{"compound": "ZnVN2", "space_group": "Pna21", "method": "r2SCANh", "volume [Å³/atom]": 11.5}
{"compound": "ZnGa2SiO6", "space_group": "P4/nmm", "method": "r²SCAN", "volume [Å³/atom]": 12.9}
{"compound": "Li5Mn2O8", "space_group": "Pm", "method": "r2SCAN+U", "volume [Å³/atom]": 11.2}
{"compound": "SrBiCoSbO6", "space_group": "R3", "method": "r2SCAN+U", "volume [Å³/atom]": 14.0}
{"compound": "LaMn2N3", "space_group": "Immm", "method": "r²SCAN", "volume [Å³/atom]": 11.8}
{"compound": "Fe3ScO6", "space_group": "R-3", "method": "HSE06", "volume [Å³/atom]": 10.4}
{"compound": "Sb4Se5S", "space_group": "P21/m", "method": "r2SCAN+rVV10", "volume [Å³/atom]": 27.4}
{"compound": "Fe2Co2B", "space_group": "P21/m", "method": "r²SCAN", "volume [Å³/atom]": 10.0}
{"compound": "CaAg4MgO4", "space_group": "C2", "method": "r²SCAN", "volume [Å³/atom]": 17.3}
{"compound": "Ga2SiO5", "space_group": "P21/c", "method": "r²SCAN", "volume [Å³/atom]": 10.5}
{"compound": "CoPd5Se4", "space_group": "I222", "method": "r²SCAN", "volume [Å³/atom]": 16.8}
{"compound": "Sr2FeOsO6", "space_group": "I4/m", "method": "r2SCAN+U", "volume [Å³/atom]": 12.2}
{"compound": "ordered CsGe0.5Si0.5", "space_group": "Ibca", "method": "r²SCAN", "volume [Å³/atom]": 38.4}
{"compound": "ZnFeO(PO4)", "space_group": "C2/c", "method": "r2SCAN+U", "volume [Å³/atom]": 11.1}
{"compound": "Pd7Se2", "space_group": "P21/c", "expt.": "volume 15.46 Å³/atom (diffraction)", "method": "r²SCAN", "volume [Å³/atom]": 15.8}
{"compound": "Mg2WSe5", "space_group": "P-1", "method": "r2SCAN+rVV10", "volume [Å³/atom]": 22.4}